- ErIr2Al3 (space group P6/mmm): r²SCAN calculated density 10.34 g/cc, N(E_F) 0.476 per eV per atom
- ordered In0.5Ga0.5F2 (space group Pnma, #62): r²SCAN calculated density 4.33 g/cc, energy above the convex hull of competing phases 142 meV atom⁻¹, cohesion energy 3.85 eV/atom
- Al1 B4 N2 Ti3 (space group P6_3/mmc, #194): r²SCAN mean atomic volume 8.7 Å^3/atom
- Co5 Ga3 Pt4 (space group C2/m, #12): r²SCAN total magnetic moment per atom 0.69 μB per atom
- P2 Si1 Zn1 (space group Pna2_1, #33), (010)-oriented surface: r²SCAN ionisation energy 5.72 eV
- Cs2 H6 K1 Lu1 (space group Fm-3m, #225): r²SCAN+U, at the ground state's structure predicted Ce³⁺ 5d level position below the host CBM 1.03 eV
- Ti3Ag2ZnGa6 (space group P4/mmm), (113) surface, slab: large: RPBE DFT (RPBE) adsorption energy for H* -0.21 eV
- Cu9 In2 Sr1 (space group P4/mbm, #127): r²SCAN mean atomic volume 15.0 Å^3/atom
- C3 Hf3 N1 Nb1 (space group Pm-3m, #221): r²SCAN bulk modulus B 273 GPa
- Au1 In1 S2 (space group R-3m, #166), (01-12)-oriented surface, slab: large: RPBE (remark: relaxed again to a volume 8% larger than its try's) RPBE adsorption energy of H2O -0.29 eV
- Ni3Pt8Be (space group P-3m1), (0001) surface, slab: large: r²SCAN adsorption energy E_ads of F at the r2SCAN level 0.76 eV
- La1 O1 S1 (space group Cmce, #64): HSE computed min. direct gap 3.07 eV, bandgap calculated with spin–orbit coupling (SOC) 2.50 eV [measured: band gap 2.56 eV (powder, diffuse reflectance)]
- B1 Nb1 Pt7 (space group P4/mcc, #124): DFT-LDA modulus of rigidity (G) 39 GPa, E-modulus 110 GPa
- ordered Hf1.5Zr0.5N (space group C2/m, #12), (20-1)-oriented surface: r²SCAN surface formation energy 2.25 J/m²
- Ir31 Pd4 Ta5 (space group P-6m2, #187): r²SCAN total magnetic moment per atom 0.00 μB per atom
- Y7PuB16 (space group P6/mmm): r²SCAN E_form -0.59 eV/atom
- chalcopyrite ZnGeP2, (110)-oriented surface: r²SCAN surface formation energy 0.89 J/m²
- Au4 La2 Rb1 (space group I4/mmm, #139): r²SCAN total magnetic moment per atom 0.00 μB per atom
- Cu3 P1 Se4 (space group Pmn2_1, #31): r²SCAN E_form -0.21 eV/atom
- 9R-SiC: HSE computed min. direct gap 4.45 eV, calculated density 3.24 g/cc, energy above the convex hull of competing phases -52 meV atom⁻¹ [measured: SiC (cubic, F-43m): smallest direct gap 6.0 eV (300 K); SiC (phase not stated): density 3200 kg/m³ (filament)]
- Ti2Cr2ZnSi7 (space group C2/c), (110) surface: r²SCAN surface formation energy 1.39 J/m²
- Al2 Ge3 O9 (space group P321, #150): HSE computed min. direct gap 5.73 eV
- As1 Br8 Cl24 I12 Sb3 (space group P1, #1): rev-vdW-DF2 total magnetic moment per atom 0.00 μB per atom
- B2 F6 Po1 (space group P3_1, #144): HSE computed electronic band gap 2.27 eV
- Mn3 O25 P6 Si2 (space group R-3, #148): r²SCAN+U modulus of rigidity (G) 61 GPa, E-modulus 141 GPa
- HoTi31C31H (space group C2/m): r²SCAN calculated density 5.09 g/cc, N(E_F) 0.174 per eV per atom
- F2 Hf1 O11 P2 Ta2 (space group Pc, #7): HSE computed electronic band gap 5.18 eV
- MgZn3S4 (space group P-43m): HSE computed min. direct gap 3.62 eV [measured: Zn0.75Mg0.25S (alloy, P63mc): band gap 3.95 eV (film, 300 K, optical transmission)]
- Al4 C4 Hf1 (space group P6_3mc, #186): r²SCAN computed min. direct gap 0.90 eV
- Ce2 Ho3 O16 Pa3 (space group Im-3m, #229): HSE E_form -3.78 eV/atom
- Sn2(AsO4)(PO4)(OH)2·2H2O (space group P-1): r²SCAN E_form -1.52 eV/atom
- Sr3Al(BO3)3 (space group R-3): r²SCAN mean atomic volume 11.4 Å^3/atom